Simulation summary

Crystal & Space group & System & Method & Remark & Result & experimental value \\
\hline
monoclinic C$_{26}$H$_{12}$Br$_{4}$GaS$_{14}$ & P2$_{1}$/m, monoclinic & ε$_{biax}$ = +1.6% in the (001) plane & HSE06+D3(BJ) & - & calculated band-gap energy 0.00 eV & - \\
Ca2Sr2SiGe & P-4m2 & - & LDA & - & calculated band-gap energy 0.68 eV & - \\
rhombohedral PtSe$_{2}$ & R$\bar{3}$m, rhombohedral & - & rev-vdW-DF2 & - & calculated band-gap energy 0.15 eV & PtSe2 (1T, P-3m1): band gap 0.62 eV (film, bilayer, scanning tunneling spectroscopy) \\
cubic ScPtAgAl & F$\bar{4}$3m, cubic & using the ScPtCuAl cell parameters & HLE17 & - & average DOS within approximately ±0.2 eV of the Fermi level 0.543 states/eV per atom; average Fermi velocity 4.934 10⁵ m/s & - \\
MgAl2O4 & R3m & - & GW (G0W0 from r2SCAN) & - & calculated band-gap energy 7.68 eV & - \\
tetragonal La$_{2}$AsN & P4/mmm, tetragonal & uniaxial ε_[110] = +2.4%, ε$_{⊥}$ = 0 & HSEsol & doubtful: the gap is so narrow that the bands may be crossed or inverted & calculated E$_{g}$^dir 0.120 eV & - \\
tetragonal Pu & I4/mmm, tetragonal & - & PBEsol+SOC & - & average DOS within approximately ±0.4 eV of the Fermi level 3.179 states/eV per atom; maximum local spin moment 3.835 μB; largest absolute orbital contribution to an atom's magnetic moment 1.399 μB & - \\
rhombohedral NiCu$_{4}$Al$_{2}$ & R$\bar{3}$m, rhombohedral & - & GGA-PBEsol & - & formation enthalpy -0.13 eV per atom & - \\
cubic ordered Hf$_{0.5}$Zr$_{0.5}$Fe$_{2}$ & F$\bar{4}$3m, cubic & using the HfFe$_{4}$Pd cell parameters & LDA & - & net magnetic moment μ 0.42 μB per atom & - \\
A15 V$_{3}$Ge & - & - & PET-OMAD-S (machine-learned potential) & - & cell volume per atom 13.0 Å3/atom & volume 13.55 Å³/atom (diffraction) \\
trigonal V$_{2}$O & P$\bar{3}$m1, trigonal & using the Ti$_{2}$O cell parameters & GGA-PBEsol & - & average DOS within approximately ±0.2 eV of the Fermi level 1.282 states/eV per atom; average Fermi velocity 2.904 10⁵ m/s & - \\
orthorhombic ordered Sn$_{0.5}$Ge$_{0.5}$O$_{2}$ & Cmmm, orthorhombic & ε$_{biax}$ = -1.2% in the (100) plane & LDA & - & calculated E$_{g}$^dir 1.155 eV & - \\
tetragonal CaSc$_{2}$Te$_{4}$ & I422, tetragonal & using the CaAl$_{2}$Te$_{4}$ cell parameters & HSE & - & calculated band-gap energy 1.44 eV & - \\
cubic Ba$_{2}$RuCdO$_{6}$ & Fm$\bar{3}$m, cubic & - & LAK & - & average DOS within approximately ±0.2 eV of the Fermi level 0.542 states/eV per atom; spin polarization around the Fermi energy 100 %; maximum local spin moment 1.553 μB & - \\
tetragonal Sc$_{2}$AuTl & P4/mmm, tetragonal & - & HSE & - & cell volume per atom 21.4 Å3/atom & - \\
tetragonal Zr$_{5}$PtFe$_{4}$ & P4/mmm, tetragonal & non-spin-polarized & GGA-PBEsol & - & cell volume per atom 15.8 Å3/atom & - \\